DFT results

In3GaP4 [R3m]
functional: r2SCAN meta-GGA
atomic volume: 24.4 Å^3/atom

Ca2Ag3Ga3 [Pm], +3% biaxial strain in (010), no Poisson relaxation
functional: DFT (PBEsol)
N(E) within ~0.2 eV of EF: 0.493 states/eV per atom

SnGeO4 [P-42_1m]
functional: r²SCAN+rVV10
calculated VBM–CBM gap: 1.63 eV

NaCuSe [P4/nmm], (110) plane strained biaxially by +2.4%
functional: PBE+D3(BJ)+U
atomic volume: 18.6 Å^3/atom
expt.: unstrained NaCuSe (P4/nmm): volume 19.11 Å³/atom (diffraction)

NiVAs2 [Pmn21], +1.6% uniaxial strain along [100], other dimensions held
functional: DFT (PBE)
calculated VBM–CBM gap: 0.00 eV

2H-plumbous iodide
functional: PBE+D3(BJ)
lattice parameter a: 4.559 Å
cell parameter along the c axis: 6.973 Å
calculated density: 6.100 g/cm3
average nearest-neighbour interatomic distance: 3.240 Å
smallest first-neighbour distance of iodine: 3.240 Å
longest center-to-vertex distance in the I coordination polyhedron: 3.240 Å
expt.: a = 4.557, c = 6.979 Å (2H), density 6.16 g/cm³ (2H)

TiCrNi2C2 [P-62m]
functional: DFT (PBE)
ΔEf: 0.02 eV atom⁻¹

MgSc2O4 [I4/mmm]
functional: r2SCAN meta-GGA
ΔEf: -3.18 eV atom⁻¹

Sr4P2O [I4/mmm], with the lattice vectors of Sr4As2O
functional: SevenNet-0 (machine-learned potential)
isotropic shear modulus μ (Hill approximation): 17.91 GPa
Young's modulus (Voigt–Reuss–Hill average): 46.61 GPa
elastic stiffness c11: 74.16 GPa
elastic stiffness c12: 18.38 GPa
elastic stiffness c13: 22.54 GPa
elastic stiffness c33: 76.64 GPa

PdCo2RuGe2 [P-6m2]
functional: DFT (PBE)
lattice parameter a: 4.244 Å
cell parameter along the c axis: 5.202 Å
calculated density: 9.629 g/cm3
average nearest-neighbour interatomic distance: 2.490 Å
smallest first-neighbour distance of cobalt: 2.568 Å
longest center-to-vertex distance in the Co coordination polyhedron: 2.782 Å

TaCo2 [Fd-3m]
functional: DFT (PBEsol)
remark: without LO-TO splitting
highest optical phonon frequency at Γ: 375 cm⁻¹

GaNbO4 (gallium orthoniobate) [P2/m]
functional: MACE-MPA-0 (machine-learned potential)
remark: doubtful: it includes the strain energy of another functional's geometry
ΔEf: -2.16 eV atom⁻¹

W3MoO12 [P4/mmm], (110) plane strained biaxially by +2.4%
functional: HSE06@PBE
calculated VBM–CBM gap: 1.74 eV

CoNi3Ge2Si2 [P4mm], under uniaxial strain of +1.6% in the [001] direction, other dimensions fixed
functional: SCAN
N(E) within ~0.2 eV of EF: 0.196 states/eV per atom

GaAl3N4 [P-43m], +1.6% biaxial strain in (001), no Poisson relaxation
functional: DFT (PBEsol)
average nearest-neighbour interatomic distance: 1.922 Å
smallest first-neighbour distance of aluminum: 1.915 Å
longest center-to-vertex distance in the Al coordination polyhedron: 1.916 Å

Cs2PdI6 [I4/mmm], +1% biaxial strain in (001), no Poisson relaxation
functional: r2SCAN meta-GGA
remark: doubtful
hole effective mass (harmonic mean over directions): 1.057 m0

In3AlP4 [Amm2], under uniaxial strain of +2% in the [010] direction, other dimensions fixed
functional: DFT (PBE)
average nearest-neighbour interatomic distance: 2.498 Å
smallest first-neighbour distance of aluminum: 2.437 Å
longest center-to-vertex distance in the Al coordination polyhedron: 2.465 Å

CrGa4 [Im-3m]
functional: DFT (PBEsol)
N(E) within ~0.4 eV of EF: 0.139 states/eV per atom

ErTb2CoGe2 [Pnma]
functional: DFT (PBE)
lattice parameter a: 11.52 Å
cell length b: 4.127 Å
cell parameter along the c axis: 11.19 Å

B2 NiTi [Pm-3m]
functional: DFT (PBE)
N(E) within ~0.2 eV of EF: 1.428 states/eV per atom
mean Fermi velocity ⟨vF⟩: 3.329 10⁵ m/s

TiV2NbO8 [Cmm2]
functional: DFT-LDA
N(E) within ~0.4 eV of EF: 0.439 states/eV per atom
spin polarization near the Fermi level: 66.58 %
largest atomic spin magnetic moment: 1.333 μ_B

SnGe3 [R3m]
functional: DFT (PBE)
N(E) within ~0.2 eV of EF: 0.079 states/eV per atom

corundum-type dirhodium trioxide, (0001) plane strained biaxially by +3%
functional: DFT (PBEsol)
remark: doubtful: the gap is so narrow that the bands may be inverted
electron band mass: 1.93 m0

HfTaNbTiO8 [Cmm2]
functional: DFT (PBE)
lattice parameter a: 6.802 Å
cell length b: 6.809 Å
cell parameter along the c axis: 6.214 Å
calculated density: 7.250 g/cm3
average nearest-neighbour interatomic distance: 2.029 Å